First-principles data

PBEsol+SOC gives Sc2Fe2Zn in Immm a net moment of 0.37 μB per atom.
MACE-MPA-0 (machine-learned potential) predicts that orthorhombic Ba2Co3P3 in Immm, orthorhombic (remark: without LO-TO splitting) has a top optical phonon of 537 cm⁻¹.
DFT-PBEsol gives orthorhombic Na2ZnBr4 in Cmmm, orthorhombic (+1% biaxial strain in the (001) plane) a mean electron mass of 0.37 electron masses.
DD-RSH-CAM gives orthorhombic Mg2La3YO8 in Amm2, orthorhombic a computed band gap of 5.03 eV.
DFT-r2SCAN predicts that CaVCrB6 in Imm2 (-1.6% biaxial strain in the (001) plane) has a longest distance from V to its first shell of neighbours of 2.199 Å and a strain normal to the (001) plane of 0.871 %.
WC gives tetragonal BaAgIn6 in P4/mmm, tetragonal a density of states within about 0.2 eV of the Fermi level of 0.285 states/eV per atom.
MS1 gives cubic TaTcIrAl in P-43m, cubic a volume of 14.7 Å³ per atom.
HSE06+D3(BJ) gives orthorhombic C14H8ClNO2 in P212121, orthorhombic (at 3 GPa) a computed smallest direct gap of 2.685 eV.
DFT-HSE06 gives NaCl-type indium arsenide (at 1 GPa) a volume of 22.5 Å³ per atom. When InAs (F-43m) at ambient pressure is measured, the volume is 27.79 Å³/atom (diffraction).
DFT-PBEsol gives tetragonal Sm2Ir3PdSi4 in P-4m2, tetragonal a density of states within about 0.2 eV of the Fermi level of 2.414 states/eV per atom, a spin polarisation near the Fermi level of 75.00 % and a largest spin moment on one atom of 5.467 μB.
DFT-r2SCAN gives rhombohedral Pb3MgSe4 in R-3m, rhombohedral (-1.5% uniaxial strain along [1-100]) a hole mass (harmonic mean over directions) of 0.176 m_e, an energy relative to the unstrained cell of 1.156 meV/atom and a uniaxial stress, positive in tension of -0.884 GPa.
DFT-HSE06 predicts that monoclinic La2ZnPtO6 in C2/m, monoclinic (remark: doubtful) has a mean electron mass of 1.04 electron masses.
DFT-PBEsol predicts that orthorhombic ZnGaF5 in Immm, orthorhombic (+3% uniaxial strain along [100]) (remark: doubtful: two programs disagree under PBEsol) has an energy relative to the unstrained cell of 7.396 meV/atom.
DFT-r2SCAN gives CuAgC4N6 in Amm2 (+2% biaxial strain in the (001) plane) a mean electron mass of 0.41 electron masses.
DFT-HSE06 gives tetragonal CdZnGe2As4 in I-4, tetragonal (+1.6% uniaxial strain along [001]) a lattice constant a of 5.803 Å, a lattice constant c of 11.47 Å, a density of 5.352 g/cm³, a mean distance to the nearest neighbour of 2.475 Å, a shortest distance from Cd to its first shell of neighbours of 2.624 Å and a longest distance from Cd to its first shell of neighbours of 2.624 Å.
r²SCAN+D3(BJ) predicts that orthorhombic PbH3BrClF in Pnma, orthorhombic has a lattice constant a of 10.60 Å, a lattice constant b of 6.947 Å, a lattice constant c of 7.989 Å, a density of 3.890 g/cm³, a mean distance to the nearest neighbour of 1.929 Å and a shortest distance from H to its first shell of neighbours of 1.735 Å.
revTPSS gives MgZrNi4 in F-43m an energy of formation of -0.39 eV per atom.
DFT-PBEsol gives Al6NAs5 in R3 (remark: without LO-TO splitting) a top optical phonon of 532 cm⁻¹.
OFR2 predicts that KAgCl3 in R-3c (+1.6% biaxial strain in the (0001) plane) has a density of states within about 0.2 eV of the Fermi level of 0.284 states/eV per atom.
DD-RSH-CAM predicts that tetragonal Pb2TiO4 in I4/mmm, tetragonal has a computed band gap of 2.90 eV.
DFT-PBEsol gives tetragonal Ca2FeO3Cl in P4/nmm, tetragonal (+2% biaxial strain in the (001) plane, other dimensions held) a computed band gap of 0.00 eV. Experimentally, unstrained Ca2FeO3Cl (P4/nmm) has an optical gap of 2.19 eV (from a direct-gap Tauc fit, at an unstated temperature, by optical absorption).
PET-OMat-S (machine-learned potential) gives tetragonal SnSe3 in P4/nmm, tetragonal an elastic constant C44 of 6.95 GPa and a Poisson's ratio (Hill average) of 0.317.
DFT-r2SCAN predicts that Cr2Se3 in P-31c (+3% biaxial strain in the (0001) plane) has a lattice constant a of 6.521 Å, a lattice constant c of 11.51 Å, a density of 5.342 g/cm³, a mean distance to the nearest neighbour of 2.554 Å, a shortest distance from Cr to its first shell of neighbours of 2.549 Å and a longest distance from Cr to its first shell of neighbours of 2.582 Å. When unstrained Cr2Se3 (M (monoclinic, I2/m), C2/m) is measured, the density is 5.8 g/cm³.
SOGGA predicts that orthorhombic NbIrCo2 in Amm2, orthorhombic has a density of states within about 0.2 eV of the Fermi level of 0.832 states/eV per atom.
DFT-r2SCAN predicts that trigonal Mg3Cd3S4Se2 in P3m1, trigonal (-1.5% biaxial strain in the (0001) plane) has a hole mass (harmonic mean over directions) of 0.515 m_e, an energy relative to the unstrained cell of 3.552 meV/atom and a mean in-plane stress, positive in tension of -1.424 GPa.
DFT-r2SCAN predicts that bromoform (CHBr3) in P63, hexagonal (at 8 GPa) (remark: doubtful) has a hole mass (harmonic mean over directions) of 0.781 m_e.
r²SCAN-L gives cubic VCrMnGe in F-43m, cubic (-2.4% uniaxial strain along [110]) (remark: doubtful) a net moment of 0.50 μB per atom.
OFR2 gives rhombohedral Zr5C4O in R-3m, rhombohedral a density of states within about 0.2 eV of the Fermi level of 0.306 states/eV per atom.
DFT-r2SCAN predicts that a nanosheet of Hf3TiS8 has a mean distance to the nearest neighbour of 2.497 Å, a height between the outermost atoms of 2.924 Å, a lattice constant a of 3.601 Å, a lattice constant b of 12.45 Å and a mean distance from the S site to its 3 nearest neighbours of 2.518 Å.
DFT-PBEsol gives tetragonal Al7PSb6 in I-4m2, tetragonal a lowest optical phonon at the zone centre (negative if imaginary) of 40.24 cm⁻¹.
DFT-HSE06 predicts that tetragonal Cu2GaVS4 in I-4, tetragonal has a computed band gap of 1.98 eV.
DFT-PBEsol gives cubic CrMn2Co in Fm-3m, cubic (remark: doubtful) an energy of formation of -0.01 eV per atom.